crystal, space group, case, theory, remark, result, observed
Fe6 Ga2 N1, "P4/mmm, #123", -, SevenNet-l3i5 (machine-learned potential), without LO-TO splitting, ω_max(Γ) 466 cm⁻¹, -
NbPdNi2Si4, Pm, -, r2SCAN, -, power reflection coefficient at 589 nm 50.33 %; n(589 nm) 3.459; optical constant k at λ = 589 nm 2.823; n(193 nm) 2.019; optical constant k at λ = 193 nm 2.481, -
RbIBr₂ (rubidium dibromoiodide), "R-3m, #166", +1.2% uniaxial strain parallel to [0001], GLLB-SC, doubtful, hole eff. mass (directional harmonic avg.) 2.505 m0, -
Mo1 V7, "P4/mmm, #123", -, HSE06, -, theoretical E_gap 0.00 eV, -
Sc5Ga3N8, P2/m, -, HSE06, -, theoretical minimum direct band gap 2.170 eV, -
CdPO2F, P21/m, -, r2SCAN+D3(BJ), -, formation energy per atom -1.77 eV per atom, -
Au1 Ge1 La1, "P6₃mc, #186", -, SevenNet-l3i5 (machine-learned potential), -, volume 24.2 Å³ per atom, volume = 23.45 Å³/atom (diffraction)
Ge7C, Pm, -, r2SCAN, -, volume 19.8 Å³ per atom, -
Ba5 Bi2 O1 S1, "P4/mmm, #123", -, SCAN, -, formation energy per atom -1.77 eV per atom, -
Ir1 Ni7, "Fm-3m, #225", +1.5% uniaxial strain parallel to [001], PBEsol, -, volume 11.0 Å³ per atom, -
Na2FeH4, Fmmm, spins 120° spiral, r2SCAN, -, average DOS within approximately ±0.4 eV of the Fermi level 0.142 states/eV per atom; maximum local spin moment 1.263 Bohr magnetons, -
Ga3 In2 N8 Y3, "P2/m, #10", -, PET-OMAD-S+D3(BJ) (machine-learned potential), -, min. optical phonon freq. at Γ (imag. as negative) -138.4 cm⁻¹, -